DFT results

BS [P63/mmc] by rev-vdW-DF2 → formation enthalpy -0.45 eV per atom
ZrBaN2 [P4/nmm] by AMSET (on r2SCAN's bands) → μe in the photodiode 60.3 cm² V⁻¹ s⁻¹, mobility μp of holes in the photodiode material 28.1 cm² V⁻¹ s⁻¹
Hf7SiO16 [P1], (011) surface by DFT (r2SCAN) → specific surface energy 1.29 J m⁻²
ZnCd4Te5 [R3m], start: r²SCAN by G₀W₀@r2SCAN → G0W0-corrected r2SCAN minimum direct band gap 1.71 eV, offset of the smallest direct gap above the band gap in G0W0 starting from r2SCAN 0.00 eV; vs experiment: ZnCd4Te5 (alloy, F-43m): band gap = 1.57 eV (300 K, optical transmission cut-on)
V2CaO5 [Pmmn] by Boltzmann equation in the hybrid HSE06 → relative weight of the Wigner coherence term in κ_lat at 300 K (BTE with the HSE06 hybrid functional) 5.72 %, average phonon linewidth-to-frequency ratio at 300 K from the Boltzmann transport equation with HSE06 1.83 %
Ra5Nb2O10 [Cmc21] by r2SCANh → formation enthalpy -3.00 eV per atom
Nb2Cu3O8 [P-1] by r2SCAN+U with independent particles and r2SCAN+U's gap, where absorption reaches 1 per μm (remark: by direct transitions alone, 0.25 eV above the indirect gap) → optical absorption edge taken at α = 1 μm⁻¹ 2.07 eV
petříčekite (CuSe2) by DFT (r2SCAN) → electron-phonon resistivity at 300 K 26.1 micro-ohm cm
zircon ThGeO4 by DFT (r2SCAN) → D_calc 7.09 g/cm3, energy above the lowest-energy combination of other phases -9 meV atom⁻¹, cohesive energy 6.55 eV per atom; vs experiment: density = 7.16 g/cm³ (zircon (β), X-ray density)
Li4Co3Sn3Sb2O16 [Cm] by r2SCAN+U → largest atomic magnetic moment 2.58 Bohr magnetons, net magnetization 0.00 T, magnetic energy difference ΔE = E_other − EFM (lowest-energy other order) -3 meV per magnetic atom
CaFe2O4-type Dy2BaO4 by r2SCAN0 → clamped-ion dielectric permittivity ε(∞) 3.71, min. optical phonon freq. (Γ point) 52 cm⁻¹, highest optical phonon frequency for q → 0 including the nonanalytic term 599 cm⁻¹
LaPbCsF6 [I4mm] by PBE0 → average volume per atom 19.4 Å³ per atom
ZnCu2SiSe2S2 [C2] by DFT (r2SCAN) → conduction-band effective mass 0.20 mₑ
Nb8Fe [Fmmm] by r2SCAN+rVV10 → width of the spectral range with hyperbolic behavior 0.00 eV, C* (CIE L*C*h) 3, L* value 84, CIELAB a* 0.00, b* value 3, lowest principal plasma energy 3.99 eV
Co2Fe15Nd2 [R-3m] by DFT (r2SCAN) (remark: 4f moments left out) → magnetic moment per atom 2.22 μB per atom
Ba2CaAs2 [Ibam], (010) surface by r2SCAN+rVV10 → specific surface energy 0.55 J m⁻²
CdTi [P4/nmm] by DFT (PBEsol) → bulk modulus 96 GPa
AlMgY [P-62m] by DFT (r2SCAN) → calculated band-gap energy 0.00 eV
Al2Sc5O2 [Imma], (011) surface by DFT (r2SCAN) → E_vac − EF 3.62 eV
Li2BaMg2Ge2 [R-3m] by rev-vdW-DF2 → calculated band-gap energy 0.00 eV
Fe17O18 [P-1] by r2SCAN+U → formation enthalpy -1.45 eV per atom
Cu2AgAsTe4 [I-42m] by DFT (r2SCAN) → formation enthalpy -0.05 eV per atom
NiSr2 [C2/m] by r2SCAN+rVV10, from the optical spectrum → plasma frequency of the Drude term 1.90 eV
Cu5O10As2 [P-1] by Boltzmann equation in r2SCAN+U (remark: without scattering by spins) → r2SCAN+U Boltzmann-transport phonon thermal conductivity anisotropy factor (highest/lowest direction) at T = 300 K 2.70, smallest principal value of the lattice thermal conductivity tensor at 300 K from the Boltzmann transport equation with r²SCAN+U 1.53 W/m·K, mean phonon thermal conductivity κph at 300 K calculated using r2SCAN with a Hubbard U correction 2.77 W/m·K